Simulation summary

Q: What does PET-OMAD-S (machine-learned potential) give for hexagonal Mg3 Pd2 Ru1 Sn3 in P-62m?
A: The C44 is 51.00 GPa, the ν (Hill average) is 0.317, the aggregate compressional wave velocity V_P is 4.546 km s⁻¹, the S-wave velocity of the polycrystalline material is 2.356 km s⁻¹ and the Debye temperature derived from elastic moduli is 299.0 K.

Q: What does PET-MAD-S 1.6 (machine-learned potential) give for hexagonal N2 S2 Si1 V2 in P-6m2?
A: The C44 is 137.5 GPa, the ν (Hill average) is 0.213, the aggregate compressional wave velocity V_P is 9.131 km s⁻¹, the S-wave velocity of the polycrystalline material is 5.514 km s⁻¹ and the Debye temperature derived from elastic moduli is 804.5 K.

Task: estimate the SevenNet-l3i5 (machine-learned potential) result for rhombohedral As1 Cl1 Sr2 in R-3m.
Answer: C44 13.93 GPa, ν (Hill average) 0.313, aggregate compressional wave velocity V_P 3.634 km s⁻¹, S-wave velocity of the polycrystalline material 1.895 km s⁻¹ and Debye temperature derived from elastic moduli 199.1 K

Task: estimate the DFT-LDA result for trigonal Ga2 Mg2 Se3 Te2 in P-3m1.
Answer: C44 13.32 GPa and ν (Hill average) 0.337

Task: estimate the MACE-MPA-0 (machine-learned potential) result for tetragonal Cu1 P1 Si1 Ti1 in P4/nmm.
Answer: C44 81.13 GPa, ν (Hill average) 0.234, aggregate compressional wave velocity V_P 6.537 km s⁻¹, S-wave velocity of the polycrystalline material 3.852 km s⁻¹ and Debye temperature derived from elastic moduli 532.8 K

Task: estimate the PET-OMat-S (machine-learned potential) result for PtBi in P63/mmc (on the lattice of PtSb).
Answer: C44 46.58 GPa, ν (Hill average) 0.409, aggregate compressional wave velocity V_P 3.611 km s⁻¹, S-wave velocity of the polycrystalline material 1.415 km s⁻¹ and Debye temperature derived from elastic moduli 172.1 K
Measurements on PtBi (P63/mmc) find a Debye temperature of 158 K (from the low-temperature heat capacity, on a single crystal).

Q: What does PET-OMAD-S (machine-learned potential) give for rhombohedral Cd4 Se2 Sn1 Te3 in R3m?
A: The C44 is 28.48 GPa, the ν (Hill average) is 0.319, the aggregate compressional wave velocity V_P is 3.453 km s⁻¹, the S-wave velocity of the polycrystalline material is 1.779 km s⁻¹ and the Debye temperature derived from elastic moduli is 201.0 K.

Q: What does GGA-PBEsol give for L21 TiRu2Ga?
A: The C44 is 112.6 GPa, the ν (Hill average) is 0.318, the aggregate compressional wave velocity V_P is 6.151 km s⁻¹, the S-wave velocity of the polycrystalline material is 3.180 km s⁻¹ and the Debye temperature derived from elastic moduli is 443.0 K.

Task: estimate the MACE-MPA-0 (machine-learned potential) result for tetragonal Nb1 Ru3 Ti1 V1 in P4mm.
Answer: C44 50.15 GPa, ν (Hill average) 0.347, aggregate compressional wave velocity V_P 5.872 km s⁻¹, S-wave velocity of the polycrystalline material 2.839 km s⁻¹ and Debye temperature derived from elastic moduli 386.8 K

Q: What does PET-OMat-S (machine-learned potential) give for tetragonal Al1 Cu2 Zr5 in I4/mmm?
A: The C44 is 59.16 GPa, the ν (Hill average) is 0.328, the aggregate compressional wave velocity V_P is 4.807 km s⁻¹, the S-wave velocity of the polycrystalline material is 2.433 km s⁻¹ and the Debye temperature derived from elastic moduli is 303.6 K.

Q: What does SevenNet-0 (machine-learned potential) give for CoCu4Al2 in R-3m?
A: The C44 is 46.01 GPa, the ν (Hill average) is 0.352, the aggregate compressional wave velocity V_P is 4.986 km s⁻¹, the S-wave velocity of the polycrystalline material is 2.385 km s⁻¹ and the Debye temperature derived from elastic moduli is 343.9 K.

Task: estimate the SevenNet-l3i5 (machine-learned potential) result for NbMo5Ir2 in P-4m2.
Answer: C44 45.55 GPa, ν (Hill average) 0.384, aggregate compressional wave velocity V_P 5.260 km s⁻¹, S-wave velocity of the polycrystalline material 2.285 km s⁻¹ and Debye temperature derived from elastic moduli 305.1 K

Task: estimate the MEAM (force field) result for Fe7Ni2 in P-31m.
Answer: C44 42.16 GPa, ν (Hill average) 0.367, aggregate compressional wave velocity V_P 5.484 km s⁻¹, S-wave velocity of the polycrystalline material 2.513 km s⁻¹ and Debye temperature derived from elastic moduli 371.7 K

Task: estimate the PET-MAD-S 1.6 (machine-learned potential) result for Ga7Bi3As2Sb2 in R3m.
Answer: C44 27.40 GPa, ν (Hill average) 0.250, aggregate compressional wave velocity V_P 3.752 km s⁻¹, S-wave velocity of the polycrystalline material 2.167 km s⁻¹ and Debye temperature derived from elastic moduli 234.5 K

Q: What does rigid-ion Morse (force field) give for Mg2GeO4 in I-42d?
A: The C44 is 60.28 GPa and the ν (Hill average) is 0.362.

Q: What does MACE-MPA-0 (machine-learned potential) give for rhombohedral Au1 Cu2 Ga1 Lu4 in R-3m?
A: The C44 is 41.74 GPa, the ν (Hill average) is 0.269, the aggregate compressional wave velocity V_P is 3.530 km s⁻¹, the S-wave velocity of the polycrystalline material is 1.983 km s⁻¹ and the Debye temperature derived from elastic moduli is 239.0 K.

Q: What does SevenNet-0+D3(BJ) (machine-learned potential) give for rhombohedral Mg1 Sb1 Se3 in R-3?
A: The C44 is 7.68 GPa and the ν (Hill average) is 0.328.

Task: estimate the PET-MAD-S 1.6 (machine-learned potential) result for Cd3MgSSe3 in P3m1.
Answer: C44 14.65 GPa, ν (Hill average) 0.351, aggregate compressional wave velocity V_P 3.904 km s⁻¹, S-wave velocity of the polycrystalline material 1.872 km s⁻¹ and Debye temperature derived from elastic moduli 208.2 K

Task: estimate the PET-OMat-S (machine-learned potential) result for tetragonal Cu1 Ga1 Hg2 Te4 in I-42m.
Answer: C44 24.38 GPa, ν (Hill average) 0.312, aggregate compressional wave velocity V_P 3.027 km s⁻¹, S-wave velocity of the polycrystalline material 1.583 km s⁻¹ and Debye temperature derived from elastic moduli 165.5 K

Task: estimate the r2SCAN meta-GGA result for cubic Ru3 V1 in Pm-3m.
Answer: C44 193.7 GPa, ν (Hill average) 0.290, aggregate compressional wave velocity V_P 6.723 km s⁻¹, S-wave velocity of the polycrystalline material 3.654 km s⁻¹ and Debye temperature derived from elastic moduli 510.4 K

Q: What does PET-OMat-S+D3(BJ) (machine-learned potential) give for hexagonal As1 In1 in P6_3mc (at the lattice parameters of InSb)?
A: The C44 is 19.38 GPa, the ν (Hill average) is 0.059, the aggregate compressional wave velocity V_P is 3.201 km s⁻¹, the S-wave velocity of the polycrystalline material is 2.191 km s⁻¹ and the Debye temperature derived from elastic moduli is 216.9 K.
As measured, unstrained As1 In1 (F-43m) has a Poisson's ratio of 0.28 (polycrystal), a longitudinal speed of sound of 4.35 km/s and a transverse speed of sound of 2.35 km/s. As measured, unstrained As1 In1 (sphalerite, F-43m) has a Debye temperature of 249 K (0 K).

Q: What does MACE-MPA-0 (machine-learned potential) give for Hf2CrIr2CuGa2 in P-4m2?
A: The C44 is 22.41 GPa, the ν (Hill average) is 0.424, the aggregate compressional wave velocity V_P is 4.057 km s⁻¹, the S-wave velocity of the polycrystalline material is 1.474 km s⁻¹ and the Debye temperature derived from elastic moduli is 199.7 K.

Q: What does SevenNet-0 (machine-learned potential) give for tetragonal Ga2 Mn2 Y1 in P4/nmm?
A: The C44 is 16.25 GPa, the ν (Hill average) is 0.389, the aggregate compressional wave velocity V_P is 3.169 km s⁻¹, the S-wave velocity of the polycrystalline material is 1.352 km s⁻¹ and the Debye temperature derived from elastic moduli is 174.1 K.

Task: estimate the PET-OMAD-S (machine-learned potential) result for HgZn4As3 in R-3m.
Answer: C44 13.02 GPa, ν (Hill average) 0.365, aggregate compressional wave velocity V_P 3.265 km s⁻¹, S-wave velocity of the polycrystalline material 1.507 km s⁻¹ and Debye temperature derived from elastic moduli 187.3 K

Task: estimate the PET-OMat-S (machine-learned potential) result for tetragonal Cu4 Hf1 Sc5 in P4/mmm.
Answer: C44 51.40 GPa, ν (Hill average) 0.305, aggregate compressional wave velocity V_P 4.737 km s⁻¹, S-wave velocity of the polycrystalline material 2.510 km s⁻¹ and Debye temperature derived from elastic moduli 316.6 K

Q: What does SevenNet-l3i5 (machine-learned potential) give for Ru4Au5 in I4/mmm?
A: The C44 is 32.08 GPa, the ν (Hill average) is 0.418, the aggregate compressional wave velocity V_P is 3.592 km s⁻¹, the S-wave velocity of the polycrystalline material is 1.347 km s⁻¹ and the Debye temperature derived from elastic moduli is 178.2 K.

Task: estimate the MACE-MPA-0 (machine-learned potential) result for tetragonal Al1 Ca1 Ga1 Ni2 in I-4m2.
Answer: C44 44.27 GPa, ν (Hill average) 0.310, aggregate compressional wave velocity V_P 4.904 km s⁻¹, S-wave velocity of the polycrystalline material 2.574 km s⁻¹ and Debye temperature derived from elastic moduli 334.0 K

Q: What does MACE-MPA-0 (machine-learned potential) give for CsIrS2 in R3m?
A: The C44 is 28.21 GPa, the ν (Hill average) is 0.267, the aggregate compressional wave velocity V_P is 4.135 km s⁻¹, the S-wave velocity of the polycrystalline material is 2.332 km s⁻¹ and the Debye temperature derived from elastic moduli is 270.2 K.

Task: estimate the EAM (force field) result for tetragonal Ag1 Pd6 Pt1 in P4/mmm.
Answer: C44 69.79 GPa and ν (Hill average) 0.375

Task: estimate the HSE06 hybrid DFT result for tetragonal Ca3 Mg4 Sr1 in P4/mmm (remark: doubtful: the k-mesh, or the interpolation on it, may be too coarse).
Answer: C44 22.58 GPa

Q: What does r2SCAN meta-GGA give for spinel CdGa2O4 in Fd-3m (at 4 GPa)?
A: The C44 is 91.37 GPa, the ν (Hill average) is 0.369, the aggregate compressional wave velocity V_P is 6.467 km s⁻¹, the S-wave velocity of the polycrystalline material is 2.943 km s⁻¹ and the Debye temperature derived from elastic moduli is 440.4 K.

Q: What does r2SCAN meta-GGA give for trigonal Ba1 Fe1 O6 Se1 in P312?
A: The C44 is 39.62 GPa, the maximum spin magnetic moment on a single atom is 1.792 μ_B, the ν (Hill average) is 0.306, the aggregate compressional wave velocity V_P is 6.029 km s⁻¹, the S-wave velocity of the polycrystalline material is 3.189 km s⁻¹ and the Debye temperature derived from elastic moduli is 445.8 K.